1. B1 CrC, (110)-plane biaxial strain: -0.8%: PBEsol+DMFT largest lasting magnetic moment of any d shell in the paramagnetic regime 0.696 μB, maximum instantaneous local moment of a d shell 2.012 μB, quasiparticle mass enhancement 1.728
2. Pb2CaBiBr2Cl (space group P4/mmm): HISS near-Fermi-level density of states (DOS, window half-width ≈ 0.2 eV) 0.112 states/eV per atom, polycrystalline shear modulus in the Voigt-Reuss-Hill approximation 13.69 GPa, E_Hill 36.08 GPa, c11 75.39 GPa, c12 15.22 GPa, c13 11.61 GPa
3. Pb3Sn2Se2Te3 (space group R3m): r²SCAN (remark: doubtful) directionally averaged hole effective mass (harmonic mean) 0.114 m_0
4. Sc₂AgZn (space group Cmcm): r2SCAN+D3(BJ)-ATM volume per atom 19.0 Å3/atom
5. Mg3BN3 (space group P4/mmm), +3% biaxial strain in the (001) plane, other dimensions held: r2SCAN0 theoretical E_gap 2.08 eV
6. GaAl₃N₃P (space group Amm2): vdW-DF2 Debye characteristic temperature from elastic data 693.4 K
7. LaPtSb (space group P3m1): rev-vdW-DF2 formation enthalpy -1.17 eV/atom
8. RuIr₃ (space group Pmmm): RPA@r2SCAN formation enthalpy -0.04 eV/atom
9. LaLi₄In (space group Cmmm): PET-OMAD-S (machine-learned potential) formation enthalpy -0.11 eV/atom
10. MgYCu2 (space group Fm-3m): SevenNet-l3i5 (machine-learned potential) formation enthalpy -0.21 eV/atom
11. NiRh5 (space group P-6m2): vdW-DF-cx near-Fermi-level density of states (DOS, window half-width ≈ 0.2 eV) 1.761 states/eV per atom, spin polarisation in the vicinity of the Fermi level -1.62 %, maximum site-projected spin moment 0.399 μB
12. rutile SnO2 (space group P42/mnm), +1.5% biaxial strain in the (100) plane: HSE theoretical min. direct gap 2.619 eV; vs experiment: unstrained SnO2 (rutile, P42/mnm): band gap 3.5 eV
13. Cd₂ZnSe₂Te (space group P3m1): r2SCAN-L directionally averaged hole effective mass (harmonic mean) 0.235 m_0
14. HgZn2CdSSe3 (space group Cm), +1.5% biaxial strain in the (001) plane, other dimensions held: HSE mean nearest-neighbour (NN) spacing 2.498 Å, shortest Zn–neighbor distance in the first coordination shell 2.437 Å, first-shell Zn bond distance (max.) 2.510 Å
15. AgCoZnGa (space group F-43m): MACE-MPA-0 (machine-learned potential) volume per atom 14.2 Å3/atom
16. Ba4Zr3O10 (space group I4/mmm): MACE-MPA-0 (machine-learned potential) c44 55.57 GPa, ν_VRH 0.274, longitudinal wave speed cL in a polycrystal 6.066 km/s, S-wave velocity of the polycrystalline material 3.387 km/s, Debye characteristic temperature from elastic data 442.5 K
17. MnSiO3 (space group R-3), on the lattice of MnGeO3: BLYP maximum site-projected spin moment 4.535 μB
18. stannite Ag₂CdSnSe₄, (110)-plane biaxial strain: +4.5%: r²SCAN lowest Γ-point phonon frequency excluding acoustic modes (imaginary reported as negative) 32.40 cm^-1
19. Ti3TaNi2 (space group Fmm2): r²SCAN near-Fermi-level density of states (DOS, window half-width ≈ 0.2 eV) 1.038 states/eV per atom, Drude ħω_p (rms average over x, y and z) 2.688 eV, mean ρ0 × λ over crystal directions 14.98 10⁻¹⁶ Ω m²
20. NbPt (space group Amm2): LDA near-Fermi-level density of states (DOS, window half-width ≈ 0.2 eV) 1.056 states/eV per atom
21. CaPd₂Ag₄ (space group I4/mmm): HSE lowest Γ-point phonon frequency excluding acoustic modes (imaginary reported as negative) 58.83 cm^-1
22. ordered HgS₀.₃₇₅Se₀.₆₂₅ (space group R3m): Stillinger-Weber (force field) polycrystalline shear modulus in the Voigt-Reuss-Hill approximation 20.61 GPa, E_Hill 55.22 GPa, c11 87.81 GPa, c12 44.12 GPa, c13 40.62 GPa, c33 90.44 GPa
23. Cs₂NiBr₅ (space group I4mm): PBEsol+SOC net magnetization 0.12 μ_B/atom
24. KLiZnS2 (space group I-4m2): GGA-PBEsol theoretical min. direct gap 2.552 eV
25. NbCrMo (space group Imma): OFR2 formation enthalpy 0.08 eV/atom
26. LaCuAs (space group P6₃/mmc): optPBE-vdW (remark: without LO-TO splitting) highest optical phonon frequency at Γ 224 cm^-1
27. NaAgO₂ (space group C2/c): r²SCAN volume per atom 14.8 Å3/atom
28. Mo₂RhC (space group P6₃/mmc): AM05 near-Fermi-level density of states (DOS, window half-width ≈ 0.2 eV) 0.739 states/eV per atom
29. RuIn₃ (space group P4₂/mnm), (110)-plane biaxial strain: -2.4%: PET-OMat-S (machine-learned potential) volume per atom 22.4 Å3/atom
30. MnS (space group I4̄m2): GGA-PBEsol volume per atom 19.3 Å3/atom; vs experiment: MnS (F-43m): volume 21.95 Å³/atom (diffraction)
31. MgHfF₆ (space group Fm3̄m): SCAN formation enthalpy -3.96 eV/atom
32. GaS (space group Pnnm), +1% uniaxial strain along [100]: r²SCAN theoretical min. direct gap 2.418 eV; vs experiment: unstrained GaS (P63/mmc): smallest direct gap 2.8 eV (298 K, approximate one-photon absorption edge)